Calculated properties

Q: What does DFT-r2SCAN give for Er2CuGe4O12 in P-1 (remark: 4f moments left out; the magnetic order is undecided)?
A: The maximum local magnetic moment is 0.70 μB and the saturation magnetization is 0.05 T.

Task: estimate the r²SCAN+U result for monoclinic W12CrSc11O48 in #10.
Answer: maximum local magnetic moment 2.49 μB, saturation magnetization 0.00 T and ferromagnetic stabilization energy relative to the lowest competing magnetic order -1 meV per magnetic atom

Task: estimate the DFT-HSE06 result for tetragonal NpLi4O5 in #87.
Answer: maximum local magnetic moment 0.95 μB, saturation magnetization 0.00 T and ferromagnetic stabilization energy relative to the lowest competing magnetic order -2 meV per magnetic atom

Q: What does r²SCAN+U give for orthorhombic FeDy2AsO7 in #74 (remark: 4f moments left out)?
A: The maximum local magnetic moment is 3.99 μB, the saturation magnetization is 0.00 T and the ferromagnetic stabilization energy relative to the lowest competing magnetic order is -62 meV per magnetic atom.

Task: estimate the r²SCAN+rVV10 result for tetragonal Ce2SbTe in #123 (remark: the magnetic order is undecided).
Answer: maximum local magnetic moment 1.11 μB, saturation magnetization 0.00 T, absolute DOS spin polarization at E_F 0.00 % and ferromagnetic stabilization energy relative to the lowest competing magnetic order -1 meV per magnetic atom

Q: What does DFT-r2SCAN give for orthorhombic Al5Co6Mn in #65?
A: The maximum local magnetic moment is 3.19 μB, the saturation magnetization is 0.00 T, the absolute DOS spin polarization at E_F is 0.00 % and the ferromagnetic stabilization energy relative to the lowest competing magnetic order is -11 meV per magnetic atom.

Task: estimate the r²SCAN+U+rVV10 result for rhombohedral VAgI3 in #148 (remark: the magnetic order is undecided).
Answer: maximum local magnetic moment 2.70 μB, saturation magnetization 0.22 T and ferromagnetic stabilization energy relative to the lowest competing magnetic order 0.0 meV per magnetic atom

Q: What does r²SCAN+U give for triclinic SrMgCoP2O8 in #2?
A: The maximum local magnetic moment is 2.57 μB, the saturation magnetization is 0.00 T and the ferromagnetic stabilization energy relative to the lowest competing magnetic order is -1 meV per magnetic atom.

Task: estimate the r²SCAN+rVV10 result for monoclinic PtCu2Y2Sr2BaO10 in #8.
Answer: maximum local magnetic moment 0.62 μB, saturation magnetization 0.00 T and ferromagnetic stabilization energy relative to the lowest competing magnetic order -4 meV per magnetic atom

Task: estimate the r²SCAN+U result for monoclinic MnH2P2O7 in #15.
Answer: maximum local magnetic moment 4.21 μB, saturation magnetization 0.00 T and ferromagnetic stabilization energy relative to the lowest competing magnetic order -1 meV per magnetic atom

Q: What does DFT-r2SCAN give for Gd3YO6 in Ia-3?
A: The maximum local magnetic moment is 6.85 μB, the saturation magnetization is 0.00 T and the ferromagnetic stabilization energy relative to the lowest competing magnetic order is -4 meV per magnetic atom.

Q: What does DFT-r2SCAN give for tetragonal Cu5Ni4 in #139?
A: The maximum local magnetic moment is 0.50 μB, the saturation magnetization is 0.00 T, the absolute DOS spin polarization at E_F is 0.00 % and the ferromagnetic stabilization energy relative to the lowest competing magnetic order is -5 meV per magnetic atom.

Measurements on CoFe2Si (inverse Heusler Xa (Hg2CuTi type), F-43m) find a saturation moment per atom of 1.248 μB.
Q: What does DFT-r2SCAN give for tetragonal CoFe2Si in #129?
A: The maximum local magnetic moment is 2.79 μB, the saturation magnetization is 1.53 T, the absolute DOS spin polarization at E_F is 26 % and the ferromagnetic stabilization energy relative to the lowest competing magnetic order is 112 meV per magnetic atom.

Task: estimate the DFT-r2SCAN result for cubic quadruple perovskite Mn7CaO12.
Answer: maximum local magnetic moment 3.37 μB, saturation magnetization 1.58 T, absolute DOS spin polarization at E_F 100 % and ferromagnetic stabilization energy relative to the lowest competing magnetic order 11 meV per magnetic atom

Q: What does r²SCAN+U give for ZnNi15Si8O32 in C2/m (remark: the magnetic order is undecided)?
A: The maximum local magnetic moment is 1.70 μB, the saturation magnetization is 0.04 T and the ferromagnetic stabilization energy relative to the lowest competing magnetic order is -2 meV per magnetic atom.

Q: What does r²SCAN+U give for scheelite-type Mo2CeNaO8 in #82 (remark: the magnetic order is undecided)?
A: The maximum local magnetic moment is 0.94 μB, the saturation magnetization is 0.07 T and the ferromagnetic stabilization energy relative to the lowest competing magnetic order is 0.0 meV per magnetic atom.

Q: What does DFT-r2SCAN give for Cr2VTe4 in C2/m?
A: The maximum local magnetic moment is 3.32 μB, the saturation magnetization is 0.60 T, the absolute DOS spin polarization at E_F is 98 % and the ferromagnetic stabilization energy relative to the lowest competing magnetic order is 14 meV per magnetic atom.

Task: estimate the r²SCAN+U result for triclinic Mn16BiSi15O48 in #1 (remark: the magnetic order is undecided).
Answer: maximum local magnetic moment 4.24 μB, saturation magnetization 0.01 T and ferromagnetic stabilization energy relative to the lowest competing magnetic order -9 meV per magnetic atom

Q: What does DFT-r2SCAN give for orthorhombic RuTi3O8 in #71?
A: The maximum local magnetic moment is 1.08 μB, the saturation magnetization is 0.00 T, the absolute DOS spin polarization at E_F is 0.00 % and the ferromagnetic stabilization energy relative to the lowest competing magnetic order is -34 meV per magnetic atom.

Task: estimate the r²SCAN+rVV10 result for NiIn15Sb8P8 in C2.
Answer: maximum local magnetic moment 0.83 μB, saturation magnetization 0.00 T, absolute DOS spin polarization at E_F 0.00 % and ferromagnetic stabilization energy relative to the lowest competing magnetic order -27 meV per magnetic atom

Task: estimate the DFT-r2SCAN result for tetragonal Ti3Si in #86.
Answer: maximum local magnetic moment 0.60 μB, saturation magnetization 0.00 T, absolute DOS spin polarization at E_F 0.00 % and ferromagnetic stabilization energy relative to the lowest competing magnetic order -19 meV per magnetic atom

Task: estimate the r²SCAN+U+rVV10 result for monoclinic VZrO4 in #13.
Answer: maximum local magnetic moment 0.77 μB, saturation magnetization 0.00 T and ferromagnetic stabilization energy relative to the lowest competing magnetic order -1 meV per magnetic atom

Task: estimate the r²SCAN+rVV10 result for rhombohedral Y8CN3 in #166.
Answer: maximum local magnetic moment 0.14 μB, saturation magnetization 0.00 T, absolute DOS spin polarization at E_F 0.00 % and ferromagnetic stabilization energy relative to the lowest competing magnetic order -8 meV per magnetic atom

Task: estimate the DFT-r2SCAN result for orthorhombic W2CrPdO8 in #65.
Answer: maximum local magnetic moment 2.36 μB, saturation magnetization 0.17 T, absolute DOS spin polarization at E_F 100 % and ferromagnetic stabilization energy relative to the lowest competing magnetic order -47 meV per magnetic atom

Q: What does DFT-r2SCAN give for La8RuIr24Al15 in Cmm2 (remark: the magnetic order is undecided)?
A: The maximum local magnetic moment is 0.53 μB, the saturation magnetization is 0.01 T and the absolute DOS spin polarization at E_F is 1 %.

Q: What does DFT-r2SCAN give for orthorhombic InScY2 in #63?
A: The maximum local magnetic moment is 0.58 μB, the saturation magnetization is 0.20 T, the absolute DOS spin polarization at E_F is 67 % and the ferromagnetic stabilization energy relative to the lowest competing magnetic order is 7 meV per magnetic atom.

Task: estimate the r²SCAN+rVV10 result for trigonal HfNiBr6 in #163.
Answer: maximum local magnetic moment 1.54 μB, saturation magnetization 0.00 T and ferromagnetic stabilization energy relative to the lowest competing magnetic order -3 meV per magnetic atom

Task: estimate the DFT-r2SCAN result for triclinic Ga15NiCu16Se24S8 in #1.
Answer: maximum local magnetic moment 1.28 μB, saturation magnetization 0.00 T and ferromagnetic stabilization energy relative to the lowest competing magnetic order -15 meV per magnetic atom

Task: estimate the r²SCAN+rVV10 result for tetragonal ZnMn7N2 in #123.
Answer: maximum local magnetic moment 3.86 μB, saturation magnetization 1.12 T and absolute DOS spin polarization at E_F 39 %

Experimentally, AlVMn2 (Fm-3m) has an ordered moment of 1.5 μB (for Mn, give or take 0.3, by neutron diffraction) and a saturation moment per atom of 0.485 μB (full Heusler, 5 K, magnetisation).
Task: estimate the DFT-PBEsol result for Heusler AlVMn2 in #225.
Answer: maximum local magnetic moment 1.29 μB, saturation magnetization 0.49 T and absolute DOS spin polarization at E_F 92 %

Task: estimate the DFT-r2SCAN result for orthorhombic CoFeB in #46.
Answer: maximum local magnetic moment 2.51 μB, saturation magnetization 1.63 T, absolute DOS spin polarization at E_F 60 % and ferromagnetic stabilization energy relative to the lowest competing magnetic order 141 meV per magnetic atom

Q: What does r²SCAN+U give for NiFeSiO4 in Pnma?
A: The maximum local magnetic moment is 3.45 μB, the saturation magnetization is 0.00 T and the ferromagnetic stabilization energy relative to the lowest competing magnetic order is -17 meV per magnetic atom.